Computed values

According to PBEsol, Sc3BN4 (Pm, No. 6) (under an applied pressure of 9 GPa) has a maximum first-shell bond length around boron of 1.530 angstrom and a relative volume variation of -6.246 %. At the PBE level, RuNi3N (C2/m) shows a formation energy from the elements of 0.17 eV per atom. According to PBEsol, ScAlO3 (C2/c, No. 15) (remark: doubtful: it includes the strain energy of another functional's geometry) has a relative energy vs. the R-3c polymorph of -0.10 meV/atom. At the PBEsol level, CoNi4Si10 (Immm, No. 71) (remark: without LO-TO splitting) shows a maximum zone-center phonon frequency (no LO-TO splitting) of 418 cm⁻¹. According to r²SCAN, YTaAg3Ga3 (P-4m2, No. 115) ((110)-plane biaxial strain: +1.5%) (remark: doubtful) has an average DOS within approximately ±0.2 eV of the Fermi level of 0.475 states/eV per atom. At the LDA level, KNbS3 (R3m) shows a volume per atom of 22.3 Å3/atom. At the r²SCAN level, ordered W0.5Mo0.5 (Cmmm, No. 65) shows a volume per atom of 15.7 Å3/atom. At the HSEsol level, YSc2InN4 (I4/mmm, No. 139) shows a calculated energy band gap of 1.59 eV. According to HSE06@PBE, cubic Ba2BiTaO6 (Fm-3m, No. 225) has a calculated Eg^dir of 3.874 eV. Experiment gives Ba2BiTaO6 (R-3) a band gap of 3.2 eV (film, 40 nm, optical absorption). At the WC level, TiSiC2 (R3m, No. 160) shows a hole conductivity effective mass (directional harmonic mean) of 1.370 m0. At the PBE level, Ru4N3 (I4/mmm, No. 139) (using the Nb4N3 cell parameters) shows a calculated energy band gap of 0.00 eV. According to rVV10, TaWSSe3 (P3m1, No. 156) ((11-20)-plane biaxial strain: -3.6%) has an a-axis lattice constant of 3.320 angstrom, a lattice parameter c of 12.32 angstrom, a density ρ of 8.710 g/cm3, an avg. NN distance rNN of 2.525 angstrom, a minimum first-shell distance around Ta of 2.575 angstrom and a maximum first-shell bond length around tantalum of 2.613 angstrom. According to PBEsol, Ge3SnO8 (Immm) has a density ρ of 6.345 g/cm3, an avg. NN distance rNN of 1.906 angstrom, an a-axis lattice constant of 5.948 angstrom, a b lattice parameter of 6.345 angstrom, a lattice parameter c of 6.444 angstrom and an average of the 6 shortest interatomic distances from the Sn site of 2.029 angstrom. At the PBE+D3(BJ) level, ordered TaW0.5Mo0.5Se4 (Pmm2, No. 25) ((010)-plane biaxial strain: +1.2%) (remark: doubtful) shows an average DOS within approximately ±0.4 eV of the Fermi level of 0.467 states/eV per atom. At the HSE06@PBE level, KBiO2 (R-3m, No. 166) shows a calculated Eg^dir of 2.846 eV. According to PET-OMat-S (machine-learned potential), alpha-cristobalite-like CO2 (P41212) (-3.6% biaxial strain in the (001) plane, other dimensions held) has a strain energy Es of 25.05 meV/atom and an average of the two in-plane principal stresses (tension taken as positive) of -15.47 GPa. At the PET-OMAD-S (machine-learned potential) level, ZrTi5N6 (C2/m, No. 12) (-1.2% axial strain in the [010] direction) shows a strain energy Es of 1.567 meV/atom and a uniaxial stress σ (positive in tension) of -4.284 GPa. According to PET-MAD-S 1.6 (machine-learned potential), WReO6 (P4/mmm, No. 123) has a G_Hill of 125.8 GPa, a Young's modulus (Voigt–Reuss–Hill average) of 321.3 GPa, a frequency of the highest optical mode at Γ in the computed cell of 1043 cm⁻¹, a Poisson's ratio (Hill) of 0.277, a vL (polycrystal) of 7.514 km s⁻¹ and a transverse sound velocity vt of the polycrystalline aggregate of 4.176 km s⁻¹. At the SevenNet-0 (machine-learned potential) level, ScIn4GaN6 (P3m1, No. 156) shows a volume per atom of 15.1 Å3/atom. According to PBE, Tl9Sb2AsS9 (P3m1) (+1% biaxial strain in the (11-20) plane) has a strain energy Es of 0.281 meV/atom and an average of the two in-plane principal stresses (tension taken as positive) of 0.184 GPa. At the r²SCAN level, Hf2NbTi2C5 (Imm2, No. 44) ((001)-plane biaxial strain: +1%) shows a volume per atom of 11.5 Å3/atom. According to MACE-MPA-0 (machine-learned potential), SiGe (P-6m2) (-1.5% biaxial strain in the (10-10) plane, other dimensions held) has a frequency of the lowest Γ-point optical mode (negative values denote imaginary frequencies) of 90.48 cm⁻¹. According to PBE, ordered Na0.5Li0.5NbO3 (R3, No. 146) ((10-10)-plane biaxial strain: -1%) has a strain energy Es of 1.650 meV/atom and an average of the two in-plane principal stresses (tension taken as positive) of -1.983 GPa. At the r²SCAN level, HfGe3O8 (I4/mmm, No. 139) (using the HfZr3O8 cell parameters) shows an avg. NN distance rNN of 2.191 angstrom and an average of the 8 shortest interatomic distances from the Ge site of 2.188 angstrom.